Computed values

When zirconium titanate in No. 119 (+2% isotropic strain within the (001) plane) is calculated with DFT (PBEsol), the lowest optical phonon at the zone centre (negative if imaginary) is -209.0 cm⁻¹ and the mean electronic relative permittivity is 5.652.
When MgPb₄Se₂Te₃ in No. 119 is calculated with DFT (PBEsol), the volume is 38.4 Å³ per atom.
We ran BLYP+D3(BJ) on CuAg7O4 in R-3m (+2% biaxial strain in the (10-10) plane) and found that its volume is 17.5 Å³ per atom.
When CsCl-type InRh is calculated with r2SCAN meta-GGA, the volume is 16.6 Å³ per atom. In experiments on InRh (Pm-3m), the volume is 16.32 Å³/atom (diffraction).
We ran PET-OMAD-S (machine-learned potential) on PtNi3Si4 in Cmc21 (-0.8% uniaxial strain along [010]) and found that its volume is 12.6 Å³ per atom.
When CdGeO₆SnZn in No. 146 (+5.4% [0001]/[1-100] shear strain) is calculated with DFT (PBEsol), the mean distance to the nearest neighbour is 1.969 Å, the shortest distance from O to its first shell of neighbours is 1.910 Å and the longest distance from O to its first shell of neighbours is 2.419 Å.
We ran SevenNet-l3i5 (machine-learned potential) on barium iron niobate in No. 123 (ordering with P4/mmm symmetry, 33% of pairs unlike) (remark: not the ground state) and found that its volume is 14.0 Å³ per atom.
We ran PBE+D3(BJ) on S₃TeW₂ in No. 44 (remark: doubtful) and found that its hole mass (harmonic mean over directions) is 0.825 m_e.
We ran r2SCAN meta-GGA on Ag₃Ni₃Sn₂ in No. 6 and found that its formation energy is 0.08 eV per atom.
When GeN₄SiZn₂ in No. 7 (uniaxial [001] strain of -1.2%) is calculated with DFT (PBEsol), the longest distance from Si to its first shell of neighbours is 1.765 Å and the mean transverse strain is 0.299 %.
We ran vdW-DF-cx on Hf₅N₈Si in No. 166 and found that its electron effective mass is 0.34 electron masses.
We ran DFT (PBE) on Ba2PbSn3O9 in P4/mmm (+3% uniaxial strain along [100]) and found that its volume is 14.6 Å³ per atom.
When Al₃GaO₆ in No. 146 is calculated with HSE06@PBE, the calculated smallest direct gap is 6.340 eV. When Al3GaO6 (alloy, R-3c) is measured, the band gap is 7.88 eV (film, XPS energy-loss onset).
We ran PET-MAD-S 1.6 (machine-learned potential) on lanthanum yttrium oxide in No. 156 (pressurized to 10 GPa) and found that its volume is 13.9 Å³ per atom.
When MgO₆Zn₅ in No. 157 (-2.25% isotropic strain within the (0001) plane) is calculated with SevenNet-l3i5+D3(BJ) (machine-learned potential), the volume is 11.8 Å³ per atom.
When NaH2As3O9 in P-1 is calculated with DFT (PBEsol), the lattice constant a is 7.248 Å, the lattice constant b is 7.563 Å, the lattice constant c is 7.947 Å, the density is 3.720 g/cm³, the mean distance to the nearest neighbour is 1.563 Å and the shortest distance from O to its first shell of neighbours is 1.012 Å. In the lab, it shows a = 7.167, b = 7.575, c = 7.85 Å (diffraction structure determination, on the paper's own axes).
When austenite (iron) is calculated with r2SCAN+rVV10 (remark: not the ground state; doubtful), the volume is 12.0 Å³ per atom. Experiment gives Fe (Fm-3m) a volume of 11.58 Å³/atom (diffraction).
We ran DFT (PBE) on Fe₃Ni₅PdPt₃ in No. 6 (uniaxial [100] strain of +0.5%) and found that its volume is 12.9 Å³ per atom.
We ran DFT (PBE) on Ir₂LuSi₂ in No. 139 (using the LaIr₂Si₂ cell parameters) and found that its density of states within about 0.2 eV of the Fermi level is 0.320 states/eV per atom.
We ran DFT (PBE) on AlC in No. 194 and found that its lowest optical phonon at the zone centre (negative if imaginary) is 145.5 cm⁻¹.
We ran DFT (PBE) on rock salt niobium carbide and found that its density of states within about 0.2 eV of the Fermi level is 0.373 states/eV per atom, its mean Fermi velocity is 7.997 10⁵ m/s, its shear modulus (Hill average) is 200.9 GPa, its Young's modulus (Hill average) is 493.2 GPa, its elastic constant C11 is 660.7 GPa and its elastic constant C12 is 122.0 GPa. When it is measured, the shear modulus is 182 GPa, the Young's modulus is 580 GPa, the C11 is 620 GPa (rock salt, single crystal) and the C12 is 200 GPa (rock salt, single crystal).
We ran MACE-MPA-0 (machine-learned potential) on Sc in Fm-3m and found that its energy relative to the hcp structure is 51.69 meV/atom.
When NbO₆Pb₂Ti in No. 123 is calculated with DFT-LDA, the volume is 12.3 Å³ per atom.
We ran HSE06 hybrid DFT on a sheet of MnBi2Te4 and found that its calculated band gap is 1.36 eV.